Calculated properties

* Pt3Pd3W2 (No. 21): HSE06 calculated bandgap 0.00 eV
* Zn5Pd2Ir (No. 139), Pd_Ir[0], supercell of 32 atoms: r²SCAN+SOC DOS within ~0.4 eV of EF 0.276 states/eV per atom
* PbAt2 (No. 186), sheet, 4 layers thick: mBEEF electron affinity χ 4.04 eV
* Ir3Rh, (0001) film, about 11 Å thick: PBEsol a 5.405 Å, average nearest-neighbor distance 2.679 Å, thickness t measured between outermost atomic centres 8.789 Å
* Al3Zn2La2 (No. 63): r²SCAN+SOC formation enthalpy -0.44 eV per atom
* Cu3AsS4 (No. 215), Li_As, 1 out of 8: PBEsol DOS within ~0.4 eV of EF 0.460 states/eV per atom
* Zn2HgCd3S6 (No. 156), P_S (site 5 of 6), 1 out of 18: r²SCAN substitution energy 2.18 eV
* IrPdSi (F-43m): HSE12 DOS within ~0.4 eV of EF 0.284 states/eV per atom
* germanium oxide, (001) film, ca. 10 Å thick, outermost oxygen exchanged for tellurium: HSE06 calculated bandgap 0.00 eV
* Sc4MgC2S (No. 187), S_C[0], 32-atom supercell, referenced to the pure elements: rev-vdW-DF2 (remark: doubtful: it includes the strain energy of another functional's geometry) E_form -2.47 eV
* InSeS (P21/c), neutral Se vacancy, 24-atom cell, from the pure elements: SevenNet-l3i5 (machine-learned potential) E_form 0.44 eV
* Al4GaP2As3 (No. 160), V_As[0] (site 3 of 3), supercell of 70 atoms: HSE06 (remark: doubtful) net spin magnetization integrated over the cell 0.500 μ_B, largest single-site spin moment (m_max) 0.048 μ_B
* AgCoF4 (Cmmm), (010) surface, 7.2 Å film: PBEsol+DMFT (remark: not the ground state) largest persistent d-electron local moment in the paramagnet 2.835 μ_B, instantaneous d-shell moment (maximum over sites) 2.865 μ_B
* chalcopyrite ZnSiAs2 (I-42d): DD-RSH-CAM+SOC calculated largest spacing between adjacent energy levels near the Fermi level 1.688 eV, calculated E_LUMO − E_HOMO 1.688 eV [observed: band gap = 1.7 eV]
* GaNi2AgF8 (No. 65): PBEsol (remark: doubtful: the gap is so narrow that the bands may be inverted) mh* (harmonic average over directions) 2.938 m_0
* InTa3(110) surface (No. 123), slab thickness = 9.6 Å: PBEsol surface energy γ 2.11 J/m2